Compound & Space group & System & Functional & Result & measured \\
\hline
chalcopyrite CdGeAs2 & I-42d & - & G₀W₀@r²SCAN (with r²SCAN's spin-orbit coupling added) & theoretical E_g^dir (G0W0+SOC) 0.37 eV; smallest vertical gap minus band gap by single-shot GW including spin-orbit effects 0.00 eV & - \\
Y2V2O7 & Fd-3m & - & r²SCAN+U & B_0 211 GPa & - \\
Co3C & Pnma & - & r2SCAN & formation energy 0.23 eV per atom & formation enthalpy = 4 kcal/mol (298 K) \\
Li3CaGa2(20-1) surface & C2/m, No. 12 & - & r2SCAN & surface energy γ 0.61 J/m² & - \\
SiI2Br(010) surface & Pnma, No. 62 & - & r²SCAN+rVV10 & surface energy γ 0.10 J/m² & - \\
L21 ScAu2In(211) surface & - & - & r2SCAN & surface energy γ 1.12 J/m² & - \\
LiMoO(PO4) & P-1, No. 2 & - & r²SCAN+U & cell volume per atom 11.5 Å³/atom & - \\
Sc2Fe3Si & P63/mmc, No. 194 & - & r²SCAN+DMFT at 600 K with a fixed double counting, paramagnetic & DMFT-calculated electronic gap of the paramagnet 0.0 eV; largest single-axis instantaneous local moment from dynamical mean-field theory 1.99 Bohr magnetons; long-time local moment from DMFT 1.01 Bohr magnetons & - \\
diopside (CaMgSi2O6) & C2/c, No. 15 & (010) face & r2SCAN & surface energy γ 1.12 J/m² & - \\
Sc3SiTe2 & C2/m, No. 12 & - & r2SCAN & shear modulus G 45 GPa; elastic modulus 110 GPa & - \\
ZnGa2SiP4 & I-42m, No. 121 & - & r2SCAN & cell volume per atom 19.6 Å³/atom & - \\
SrZrN2 & R-3m, No. 166 & - & derived from r²SCAN and from AFQMC on cohesion (with the RPA's size correction) & E_coh/V (AFQMC) 0.4076 eV/Å³ & - \\
Mn5Ti(PO4)6 & P21, No. 4 & - & r²SCAN+U & cell volume per atom 11.7 Å³/atom & - \\
NbV2P & Cmcm, No. 63 & - & r2SCAN & cell volume per atom 14.0 Å³/atom & - \\
Ba3Si6O12N2 & P-3 & - & r2SCAN & shear modulus G 47 GPa; elastic modulus 118 GPa & - \\
Pt4SeS3 & P-4m2 & - & G₀W₀@HSE06 & minimum direct G0W0 band gap (HSE06 starting point) 1.70 eV; minimum direct gap minus fundamental gap (G0W0 on HSE06) 0.00 eV & - \\
Ga2AlN3 & Cmc21, No. 36 & - & evGW0 & theoretical bandgap 4.60 eV & Ga2AlN3 (alloy, P63mc): band gap = 4.09 eV (film, photoluminescence peak) \\
ScIr3Si7 & R-3c, No. 167 & - & r2SCAN & cell volume per atom 14.8 Å³/atom & volume = 14.70 Å³/atom (diffraction) \\
CoNi & R-3m, No. 166 & - & r2SCAN & shear modulus G 100 GPa; elastic modulus 261 GPa & CoNi (fcc, Fm-3m): shear modulus = 69.6 GPa, Young's modulus = 183.4 GPa (tensile test) \\
AlSiS & Cmcm, No. 63 & - & r2SCAN & shear modulus G 11 GPa; elastic modulus 29 GPa & - \\
PbSb2O6-type CaSb2O6 & P-31m, No. 162 & - & derived from DFT (r²SCAN) & band gap of the r2SCAN starting point for G0W0 3.66 eV & - \\
CeCrN2 & Pnma & double counting: following, bands: pbesol, kelvin: 600 & PBEsol+DMFT at 600 K with no 4f levels on trivalent Ce, paramagnetic & DMFT-calculated electronic gap of the paramagnet 0.0 eV; largest long-lived local moment along one axis in paramagnetic DMFT 2.01 Bohr magnetons; largest single-axis instantaneous local moment from dynamical mean-field theory 2.616 Bohr magnetons & - \\
Sc2V2C3 & C2/m, No. 12 & - & r2SCAN & formation energy -0.67 eV per atom & - \\
ordered Ga1.5Al0.5O3 & P-1, No. 2 & - & HSE06 & cell volume per atom 10.2 Å³/atom & - \\
ThNiSn & F-43m, No. 216 & - & r²SCAN+rVV10 & density ρ 9.74 g/cc; decomposition energy ΔE_d (compound minus competing phases) -93 meV/atom; crystal binding energy relative to isolated atoms 5.64 eV per atom & - \\
K3SbO4 & P2/c, No. 13 & - & the RPA on the volume (on r²SCAN's orbitals) & equilibrium volume V_0 within the random phase approximation (RPA) 16.08 Å³/atom & - \\
SrICl & Pnma, No. 62 & - & r²SCAN+rVV10 & shear modulus G 7 GPa; elastic modulus 19 GPa & - \\
Ag2BeSiS4(121) surface & I-4, No. 82 & - & r2SCAN & surface energy γ 0.54 J/m² & - \\
NaSbSe2 & R-3m, No. 166 & - & diffusion Monte Carlo on cohesion (with LDA's fixed nodes, against r²SCAN) & DMC correction to the cohesive energy 0.01 eV per atom & - \\
Li4Fe3GaO8 & R-3m & - & r²SCAN+U & net spin moment 0.00 Bohr magnetons per atom & - \\
Ga2Ti7O6 & C2/m & - & r2SCAN & B_0 179 GPa & - \\
Cu2SiS3 & P21/c, No. 14 & - & r2SCAN & formation energy -0.51 eV per atom & - \\